Computed values

1. BN (P63/mmc), -1% biaxial strain in the (0001) plane: r2SCAN+rVV10 computed electronic band gap 4.20 eV [observed: unstrained BN (P63/mmc): optical gap = 5.96 eV (deep-UV photoluminescence)]